formula  symmetry  functional  V/N [A^3/atom]  experiment
K2EuP4O12  I-4  r2SCAN  14.8  -
orthorhombic C5H9NO2  P2_12_12_1  r²SCAN+rVV10  8.1  volume = 8.85 Å³/atom (293 K, diffraction)
PtZn2  Immm  r2SCAN  14.1  -
orthorhombic tungsten rhodium boride W3RhB3  Cmcm  r2SCAN  10.9  -